Computed values

M06-SX predicts that Al$_2$CuAgO$_4$ in P$\bar{6}$m2 (-2.4% biaxial strain in the (0001) plane) has a theoretical electronic band gap of 2.87 eV.
HSE06 hybrid DFT predicts that molybdenum dinitride in P6$_3$/mmc (+2.4% uniaxial strain along [11-20]) has a theoretical electronic band gap of 1.44 eV.
rVV10 gives VSTe in P3m1 (on the lattice of SnSTe) a theoretical electronic band gap of 0.00 eV.
HSE06 hybrid DFT gives RbCl$_2$ in I4/mmm a theoretical electronic band gap of 4.25 eV.
HSE06 hybrid DFT predicts that Cu2TlAlS3Se in P1 has a theoretical electronic band gap of 1.18 eV.
DFT-LDA gives MnTiTa in Imma a theoretical electronic band gap of 0.00 eV.
HSE06 hybrid DFT predicts that ZnSrSeO$_5$ in C2/c has a theoretical electronic band gap of 2.79 eV.
DFT (PBEsol) predicts that ordered K$_{1.5}$Na$_{0.5}$Te in P$\bar{4}$m2 has a theoretical electronic band gap of 2.05 eV.
HSE12 predicts that ordered In$_{0.25}$Ga$_{0.75}$P in P3m1 (on the lattice of InGa3As4) has a theoretical electronic band gap of 1.51 eV.
HSE06 hybrid DFT gives ZrMgBaSe$_4$ in P4/nbm a theoretical electronic band gap of 3.32 eV.
HSE06 hybrid DFT predicts that HfAl$_2$O$_5$ in Cmcm has a theoretical electronic band gap of 6.84 eV.
HISS predicts that Mn2SiSe4 in Cmmm (remark: doubtful) has a theoretical electronic band gap of 1.25 eV.
r²SCAN+D3(BJ) gives GaYSc$_6$O$_{12}$ in R$\bar{3}$ a theoretical electronic band gap of 4.87 eV.
DFT (PBEsol) gives Al$_5$NiY in P4/mmm a theoretical electronic band gap of 0.00 eV.
GW (G0W0@r²SCAN) predicts that Al$_2$GaSc$_2$N$_5$ in R3m has a theoretical electronic band gap of 1.85 eV.
HSE06 hybrid DFT gives AlInGaZr in Pmmm a theoretical electronic band gap of 0.00 eV.
Experimentally, SrTiO3 (Pm-3m) has a band gap of 3.3 eV (perovskite). SCAN gives cubic strontium titanate in Pm$\bar{3}$m a theoretical electronic band gap of 2.27 eV.
DFT (PBEsol) predicts that Al$_3$As$_2$P in Imm2 has a theoretical electronic band gap of 1.31 eV.
HSEsol gives Zn3Cd2In2S8 in F222 (-2.4% biaxial strain in the (001) plane) a theoretical electronic band gap of 2.30 eV.
AM05 predicts that Na$_2$Cs$_2$SeTe in P4mm has a theoretical electronic band gap of 2.03 eV.
r2SCAN meta-GGA predicts that AuTlI$_2$ in C2/m (+0.5% uniaxial strain along [001]) has a theoretical electronic band gap of 2.08 eV.
GW (G0W0@r²SCAN) gives ordered Mg$_{0.75}$Zn$_{0.25}$O in Pm$\bar{3}$m (-4.5% uniaxial strain along [111]) a theoretical electronic band gap of 5.04 eV.
evGW@r²SCAN gives Al$_7$InN$_5$AsP$_2$ in Pm (+2% uniaxial strain along [010], other dimensions held) a theoretical electronic band gap of 0.97 eV.
r²SCAN+rVV10 gives Fe$_3$Sr$_2$O$_5$ in Cmmm a theoretical electronic band gap of 0.00 eV.
HSE12 predicts that Al$_4$NPAs$_2$ in Pm (on the lattice of Ga4NPAs2) has a theoretical electronic band gap of 0.67 eV.
HSEsol gives W$_2$AlCuO$_8$ in C2/c a theoretical electronic band gap of 2.16 eV.
When BiNb3 (Pm-3n) is measured, the band gap is 0 eV (A15, a metal, no gap). PBEsol+DMFT predicts that A15 BiNb$_3$ has a theoretical electronic band gap of 0.00 eV.
CAM-B3LYP predicts that InHBr$_2$ in P6$_3$/mmc has a theoretical electronic band gap of 3.78 eV.
LDA (VWN) predicts that TaCu3 in I4/mmm (on the lattice of TaNi3) has a theoretical electronic band gap of 0.00 eV.
SCAN0 predicts that CdZn3S2Te2 in R3m has a theoretical electronic band gap of 1.55 eV.
HSE06 hybrid DFT gives Ga4AlP2As3 in R3m (-3% biaxial strain in the (0001) plane) a theoretical electronic band gap of 1.60 eV.
HSE06 hybrid DFT gives SnAg$_2$Au in I$\bar{4}$m2 a theoretical electronic band gap of 0.00 eV.